Simulation summary

formula; space group; system; theory; volume [Å³ per atom]; experiment
wurtzite SiC; -; at p = 10 GPa; GFN1-xTB (tight binding); 10.8; SiC (P63mc) at ambient pressure: volume 10.34 Å³/atom (diffraction)
YLuAl2O6; P-3m1; uniaxial strain ε = +1.2% along [0001]; SCAN; 11.5; -
orthorhombic Ni2Ge; -; (001) biaxial strain, ε = -1.5%; PBE; 11.8; -
In2TeS; Fmmm; -1.6% biaxial strain in the (001) plane; PET-MAD-S 1.6 (machine-learned potential); 29.4; -
In2GaP2As; P3m1; -; PET-OMat-S (machine-learned potential); 25.6; -
HgCdSTe; R3m; at p = 0.5 GPa; PBEsol; 29.1; -
Ba2TiTaO6; P4/mmm; (001) biaxial strain, ε = -0.5%; MACE-MPA-0 (machine-learned potential); 13.7; -
Al4SeS3; P3m1; -; PBE+D3(BJ); 22.1; -
B2 CoAl; Pm-3m; -; r2SCAN; 11.2; -
ZnCdTe2; P-4m2; (001) biaxial strain, ε = +1.2%; bond-order (force field); 30.9; -
TeO2; P43212; -; PET-OMAD-S (machine-learned potential); 14.5; volume 14.66 Å³/atom (diffraction)
Ge7Sn; P3m1; -; MACE-MPA-0 (machine-learned potential); 24.9; -
stannite Cu2MnSnSe4; -; -; RPBE; 26.1; -
CsRbGeBr3I3; C2; -; PBE; 39.9; -
BaMnSb2; I4/mmm; -; PET-OMat-S (machine-learned potential); 30.5; volume 31.22 Å³/atom (diffraction)
Hg5S3Se2; R3m; -; Stillinger-Weber (force field); 26.3; -